NbRh (P4/mmm)
functional: GGA-PBE
energy of formation: -0.4 eV per atom

Na2LiSb (P63/mmc)
functional: HSE
calculated least direct gap: 1.33 eV

LuNiIn (P-62m)
functional: r²SCAN
volume: 19 Å³ per atom

L10 FePd
functional: GGA-PBE
largest atomic moment: 3.00 μB
magnetisation: 1.39 T
size of the spin polarisation at Fermi level: 60 %
lead of parallel spins over the best other order: 71 meV per magnetic atom
lab value: ordered moment = 3.01 μB (for Fe, extrapolated from room temperature to 0 K, by neutron diffraction); FePd (L1_0, P4/mmm): saturation magnetisation = 1.382 T (298 K)

LiCoAsO4 (Cmcm)
functional: r²SCAN+U
largest atomic moment: 2.61 μB
magnetisation: 0.00 T
lead of parallel spins over the best other order: -6 meV per magnetic atom

LiP (P21/c)
functional: GGA-PBE
net moment: 0.0 μB per atom

TmCoAl (Cmcm)
functional: r²SCAN
remark: 4f moments left out
largest atomic moment: 1.53 μB
magnetisation: 0.00 T
size of the spin polarisation at Fermi level: 0.0 %

K2C3O4F6 (Pnnm)
functional: PBE0
calculated least direct gap: 8.40 eV
density: 2.09 g/cm³
energy above competing phases: 17 meV/atom

CoPd2 (I4/mcm)
functional: GGA-PBE
energy of formation: 0.1 eV per atom

SrBC2I (P21)
functional: r²SCAN
volume: 20 Å³ per atom

beta-Li3PO4 (Pmn21)
functional: AFQMC on cohesion (against r²SCAN)
correction by AFQMC to the cohesive energy: 0.03 eV per atom

LiMnCuGe (F-43m)
functional: r²SCAN
energy of formation: -0.2 eV per atom

Eu2ZnSb2 (Pmmn)
functional: r²SCAN
calculated band gap: 0.0 eV

FeGaO3 (Cm)
functional: r²SCAN
energy of formation: -1.8 eV per atom

MnIrAs (P-62m)
functional: r²SCAN+rVV10
density: 11.79 g/cm³
cohesive energy: 5.04 eV/atom
states at Fermi level: 0.493 per eV per atom

YbHf2O4S (Cmcm)
functional: HSE
calculated least direct gap: 1.64 eV

Tl3TmTe6 (Cm)
functional: r²SCAN+rVV10
shear modulus: 17 GPa
Young's modulus: 42 GPa

βII-Li2CoSiO4
functional: r²SCAN+U
energy of formation: -2.4 eV per atom

Rh2Sn (P63/mmc)
functional: r²SCAN
net moment: 0.0 μB per atom

CrWF6 (P312)
functional: r²SCAN+U
energy of formation: -2.8 eV per atom

Mn2Cu3Ge (P63/mmc)
functional: r²SCAN
largest atomic moment: 4.10 μB
magnetisation: 0.00 T
size of the spin polarisation at Fermi level: 0.0 %
lead of parallel spins over the best other order: -108 meV per magnetic atom

Mn4CuBi4 (P-3m1)
functional: r²SCAN+rVV10
density: 9.21 g/cm³
cohesive energy: 3.09 eV/atom
states at Fermi level: 0.363 per eV per atom

TiAuSn (F-43m)
functional: r²SCAN
net moment: 0.3 μB per atom

La2In3 (P4/mbm)
functional: r²SCAN
shear modulus: 27 GPa
Young's modulus: 68 GPa